Relaxed structures from a DFT study of cubic SrTiO3 (Pm-3m) with Ce on 12.5% of the Ti sites (2.1×10²¹ cm⁻³); periodic array of neutral dopants, at the undoped r2SCAN lattice

They can include metastable forms, forms that only their symmetry keeps from distorting, and reference structures, such as a clean host or a free molecule. Many lattices were held, and may come from another functional.

A doped cell (CeSr8Ti7O24), relaxed in r2SCAN on the undoped crystal's lattice:
{"group": "Pm-3m", "cell": {"a": 7.813}, "sites": [["Ce", "1a", 0, 0, 0], ["O", "6e", 0, 0, 0.2668], ["O", "6f", 0.2515, 0.5, 0.5], ["O", "12h", 0, 0.2522, 0.5], ["Sr", "8g", 0.2553, 0.2553, 0.2553], ["Ti", "1b", 0.5, 0.5, 0.5], ["Ti", "3c", 0, 0.5, 0.5], ["Ti", "3d", 0, 0, 0.5]]}
